DFT results

At the r²SCAN+rVV10 level, a Mg dopant on a Se site (site 2 of 2) in gallium selenide (P-6m2) (1 in 16) shows a lattice parameter a of 3.758 angstrom, a lattice constant c of 15.68 angstrom, an average of the 3 shortest interatomic distances from the doping site of 2.777 angstrom and a relative change in volume per atom of -2.290 %.

According to GGA-PBEsol, In2Pd8La (P-1) (remark: doubtful: it relaxed to a cell whose proportions differ from the given one's by over 8%) has a Debye temperature from elastic constants of 246.6 K.

At the r2SCAN meta-GGA level, a Ga dopant on a Sn site in SnNi6Se2 (Cm) (1 in 4) shows a N(E) within ~0.4 eV of EF of 0.677 states/eV per atom.

At the PBEsol+DMFT level, Rh6Mn2B (Fm-3m) shows a largest screened d-shell local moment in the paramagnetic phase of 3.952 Bohr magnetons and a max. d-shell μ_inst of 4.065 Bohr magnetons.

According to r2SCAN meta-GGA, a neutral Ga vacancy (site 3 of 3) in AlGa5N5As (P3) (36-atom cell) has a total magnetization of the cell of 3 Bohr magnetons and a highest spin moment of any atom of 0.539 Bohr magnetons.

At the PET-MAD-S 1.6 (machine-learned potential) level, IrV3Ti2 (R-3m) shows an elastic modulus C44 of 72.82 GPa, a ν_VRH of 0.336, a longitudinal sound speed in the polycrystalline material of 5.507 km s⁻¹, a polycrystalline transverse sound velocity of 2.740 km s⁻¹ and a Debye temperature from elastic constants of 370.6 K.

At the GGA-PBEsol level, 2H-tungsten ditelluride (P63/mmc) shows a computed widest gap in the density of states around EF of 0.948 eV and a computed energy of the lowest unoccupied state relative to the highest occupied state of 0.948 eV. When WTe2 (6-layer polytype, Pmn21) is measured, the band gap is 0.03 eV (film, doped, 2 layers, 10 K, ARPES).

At the GGA-PBEsol level, B3 magnesium sulfide shows a longitudinal sound speed in the polycrystalline material of 6.312 km s⁻¹, a polycrystalline transverse sound velocity of 2.962 km s⁻¹ and a Debye temperature from elastic constants of 351.5 K.

At the PBEsol+SOC level, the CuCeOTe(100) surface (P4/nmm) (6.0 Å film) shows a computed VBM–CBM gap of 0.00 eV.

At the r2SCAN meta-GGA level, the Au2Ba8P(100) surface (C2/m) (6.6 Å film) (remark: doubtful: it includes the strain energy of another functional's geometry) shows a surface energy of 0.35 J/m².

According to GGA-PBEsol, a Gd dopant on a Bi site in dreyerite (bismuth vanadate) (1 in 6) has a computed widest gap in the density of states around EF of 2.487 eV and a computed energy of the lowest unoccupied state relative to the highest occupied state of 2.487 eV.

At the r2SCAN meta-GGA level, V4C3 (R-3m) shows a lattice parameter a of 2.908 angstrom, a lattice constant c of 27.86 angstrom, a mass density of 5.855 g/cm3, a mean nearest-neighbour distance of 2.028 angstrom and a smallest interatomic separation of 1.990 angstrom. Experimentally, it has a = 2.917, c = 27.83 Å (laitakarite type).

According to r2SCAN meta-GGA, Pd2Sc2Ca (P4/mbm) has a formation energy of -0.65 eV/atom.

At the HSE06 hybrid DFT level, the VCuRb2S4(010) surface (Fddd) (16.6 Å film) shows an electron affinity (EA) of 3.27 eV.

According to DFT-LDA, the neutral As self-interstitial in In3PAs2 (P-3m1) (24-atom cell, from the pure elements) (remark: doubtful: it includes the strain energy of another functional's geometry) has a ΔEf of 1.09 eV.

At the SOGGA11 level, SnAu5 (R32) shows a N(E) within ~0.4 eV of EF of 0.285 states/eV per atom.